Computed values

Ag2Cu3PdSn2 (Pm) was studied in DFT-PBE, where its atomic volume equals 17 Å3/atom.

Hf2CoNi3Si4 (C222) (-2% uniaxial strain along [100]) was studied in MACE-MPA-0 (machine-learned potential), where its atomic volume equals 13 Å3/atom.

Within DFT-PBE, ferruccite (BF4Na) (Cmcm) (+2% equibiaxial strain in (001)) is found to have an atomic volume of 13 Å3/atom. As measured, unstrained BF4Na (Cmcm) has a volume of 12.11 Å³/atom (diffraction).

Al5GaSb6 (P3m1) was studied in DFT-PBEsol, where its atomic volume equals 29 Å3/atom.

Within DFT-PBE, A15 GaV3 (Pm-3n) (pressurized to 8 GPa) is found to have an atomic volume of 13 Å3/atom.

S2SeTeZn4 (R3m) was studied in Stillinger-Weber (force field), where its atomic volume equals 23 Å3/atom.

Ba2IrO6Ta (P4/mmm) was studied in CHGNet 0.3.0 (machine-learned potential), where its atomic volume equals 14 Å3/atom.

CInSnV (P3m1) (pressurized to 0.5 GPa) was studied in MACE-MPA-0 (machine-learned potential), where its atomic volume equals 20 Å3/atom.

MoSe4Ti (P-3m1) was studied in rev-vdW-DF2, where its atomic volume equals 21 Å3/atom.

Within PET-OMAD-S (machine-learned potential), O5STi (Pnma) (+1.6% equibiaxial strain in (001)) is found to have an atomic volume of 14 Å3/atom. Experiment gives unstrained O5STi (Pnma) a volume of 12.95 Å³/atom (298 K, diffraction).

Within DFT-r2SCAN, S2Zr (Fm-3m) is found to have an atomic volume of 20 Å3/atom.

CSi7 (I-42m) was studied in DFT-r2SCAN, where its atomic volume equals 17 Å3/atom.